Simulation summary

With MACE-MPA-0 (machine-learned potential), we obtain for Sn2ZnCdRb4 (space group #12) a Hill-averaged shear modulus G_H of 6.02 GPa, a Young's modulus E in the Hill approximation of 15.33 GPa, a Poisson's ratio from the Hill-averaged bulk and shear moduli of 0.273, a polycrystalline P-wave velocity of 2.255 km/s, a polycrystalline transverse sound velocity of 1.260 km/s and a Debye characteristic temperature from elastic data of 120.7 K.

With PET-OMat-S (machine-learned potential), we obtain for Fe2Pb3O4Cl2 (space group #139) an elastic constant C44 of 19.64 GPa, a Poisson's ratio from the Hill-averaged bulk and shear moduli of 0.269, a polycrystalline P-wave velocity of 3.449 km/s, a polycrystalline transverse sound velocity of 1.938 km/s and a Debye characteristic temperature from elastic data of 245.3 K.

With PBEsol, we obtain for TiZn2O4 (space group #95) (under biaxial strain of +1.5% in the (001) plane) a V/N of 10.9 Å³/atom. In experiments on unstrained TiZn2O4 (P4322), the volume is 10.81 Å³/atom (diffraction).

With HSE06, we obtain for In5Pd (space group #123) a theoretical E_g of 0.00 eV.

With WC, we obtain for PbTe (space group #194) (uniaxial [0001] strain of +1%) a V/N of 33.8 Å³/atom. Measurements on unstrained PbTe (Fm-3m) find a volume of 29.18 Å³/atom (diffraction).

With MACE-MPA-0 (machine-learned potential), we obtain for Co4Fe3Si (space group #141) a Hill-averaged shear modulus G_H of 101.1 GPa, a Young's modulus E in the Hill approximation of 261.8 GPa, a frequency of the highest optical mode at Γ in the computed cell of 311.5 cm⁻¹, a relative energy E_rel (reference: P4/mmm ordering) of -1.618 meV/atom, a Poisson's ratio from the Hill-averaged bulk and shear moduli of 0.295 and a polycrystalline P-wave velocity of 6.632 km/s.

With r²SCAN+rVV10, we obtain for ZnNi2AgSc4 (space group #166) a V/N of 17.2 Å³/atom.

Calculations on PbO2 (space group #62) with MACE-MPA-0 (machine-learned potential) yield a V/N of 13.9 Å³/atom. Experiment gives PbO2 (P42/mnm) a volume of 13.88 Å³/atom (diffraction).

With r²SCAN, we obtain for NbPtCu4 (space group F-43m) a lattice constant a of 6.759 Å, a crystal density of 11.66 g/cm^3, a mean distance to the closest neighbouring atom of 2.525 Å, a smallest first-neighbour distance of platinum of 2.802 Å and a longest center-to-vertex distance in the Pt coordination polyhedron of 2.927 Å.

Calculations on Sn3Ag4Ba2P (space group #115) (+3% shear deformation between [110] and [001]) with r²SCAN yield a mean distance to the closest neighbouring atom of 2.921 Å, a smallest first-neighbour distance of silver of 2.731 Å and a longest center-to-vertex distance in the Ag coordination polyhedron of 2.805 Å.

Calculations on C2H3P (space group #36) with LDA yield a conduction-band effective mass of 0.98 m0.

Calculations on V3Mn5 (space group #65) (constrained to the Mo5V3 lattice) with AM05 (remark: doubtful) yield a net spin moment of 0.93 μB/atom.